Calculated properties

According to the Hubbard-I limit (on PBEsol, with multiplets scaled to measurement), Eu₂O₂Se in P3̄m1 has a charge-transfer energy from the filled bands to the 4f shell of 2.7 eV and a valence of the lanthanide in the Hubbard-I limit of 3. According to r2SCAN+U, CoCrO(PO4) in Pnma has a largest atomic moment of 2.60 μB, a magnetisation of 0.00 T and a lead of parallel spins over the best other order of -23 meV per magnetic atom. At the G0W0 with the Bethe-Salpeter equation (from r2SCAN) level, ordered Cs₀.₅Rb₀.₅H in R3̄m shows a calculated optical gap by G0W0 and the Bethe-Salpeter equation of 4.20 eV, an energy of the lowest direct exciton by G0W0 and the Bethe-Salpeter equation of 4.24 eV and a calculated binding energy of the exciton that the optical gap counts of 0.70 eV. According to r²SCAN, PbKO₂F in P4/mbm has a net magnetic moment of 0.00 μB per atom. According to r2SCAN+rVV10, Ge(TeO3)2 in P21/c has a volume of 14.8 Å³ per atom. In the lab, it shows a volume of 14.81 Å³/atom (293 K, diffraction). At the r2SCAN+rVV10 level, CrBe₂ZnN₄ in I4̄ shows a volume of 9.1 Å³ per atom. At the HSEsol level, Ga₄Be₅B₆S₂₀ in I4̄ shows a calculated least direct gap of 3.17 eV, a density of 3.16 g/cm³ and an energy above competing phases of 36 meV/atom. According to PBE, Hf₃Te₂ in I4/mmm has a calculated band gap of 0.00 eV. According to PBEsol, CoThH₃ in Cmcm has a volume of 10.1 Å³ per atom. At the r²SCAN level, CoRh in Pm-3m shows a largest atomic moment of 2.32 μB, a magnetisation of 1.49 T, a size of the spin polarisation at Fermi level of 74 % and a lead of parallel spins over the best other order of 127 meV per magnetic atom. At the r²SCAN level, monoclinic magnesium tungsten oxide shows a shear modulus of 67 GPa and a Young's modulus of 175 GPa. According to r²SCAN, nickel subsulphide in P2₁/m has a density of 5.59 g/cm³, an energy above competing phases of 147 meV/atom and a states at Fermi level of 0.54 per eV per atom. In the lab, Ni3S2 (hexagonal, R32) shows a density of 5.87 g/cm³ (298 K). At the HSE06 level, CuSrP in P6₃/mmc shows a calculated least direct gap of 1.24 eV, a density of 4.82 g/cm³ and an energy above competing phases of -155 meV/atom. According to r²SCAN, GaPd₂Sb in Pmn2₁ has a density of 9.40 g/cm³, an energy above competing phases of 35 meV/atom, a cohesive energy of 3.90 eV/atom and a states at Fermi level of 0.27 per eV per atom. According to r2SCAN+U+rVV10, LiFeMo3Cl12 in P312 has a volume of 22.8 Å³ per atom. According to spin-polarised G0W0@HSE06, NiAgF₃ in Cmmm (start: HSE06) has a margin from the conduction edge up to the lowest empty d level by G0W0 from HSE06 of 2.32 eV. According to PBEsol+DMFT at 600 K, paramagnetic, AlCoBO₄ in I4̄ (double counting: following, kelvin: 600) has a gap of the paramagnet by DMFT of 5.1 eV, a paramagnet's largest lasting local moment along one axis by DMFT of 2.9 μB and a largest instantaneous local moment along one axis by DMFT of 2.90 μB. At the r2SCAN+rVV10 level, LiCoMoCl6 in P312 shows a formation energy of -1.35 eV per atom. At the r²SCAN level, RbScS₂O₈ in P3̄m1 shows a calculated band gap of 4.75 eV. At the PBE against the same structure level, tricobalt tetraoxide in Cmmm (compare: structure) shows an energy in PBE above the lower structure in its try's report of 43 meV per atom. According to HSE06, LiK₂BO₃ in C2 has a formation energy of -2.10 eV per atom. According to DFT (HSE06), VInF₃ in Pm3̄m (start: HSE06) has a band gap of the HSE06 run from which G0W0 starts of 2.27 eV. According to r2SCAN+rVV10, iron(III) hydroxide in R3̄ has a volume of 7.6 Å³ per atom. At the r²SCAN level, manganese(II) chromate in Cmcm shows a density of 3.88 g/cm³, an energy above competing phases of 121 meV/atom and a cohesive energy of 4.99 eV/atom. According to HSE06, SbAsO4 in P21/c has a calculated band gap of 4.51 eV. At the PBEsol+DMFT at 600 K level, Li2FeScO4 in Imma shows a magnetic ions' share of the states at the poorer edge of that gap of 42 %. According to r²SCAN, ordered Zr₂.₅Ti₀.₅O in P222₁ has a volume of 17.2 Å³ per atom. At the r²SCAN level, Si₅O₁₃B₂ in P6̄ shows a calculated band gap of 6.66 eV. At the PBE level, Ti2FeBe in Fm-3m shows a net magnetic moment of 0.03 μB per atom. According to r2SCAN+rVV10, Zr₂AsTe₂ in R3̄m has a formation energy of -1.19 eV per atom. At the r²SCAN level, SnNi₂Sc in P6₃/mmc shows a net magnetic moment of 0.00 μB per atom. At the r2SCAN+rVV10 level, MnPS4 in P21/m shows a calculated least direct gap of 0.30 eV.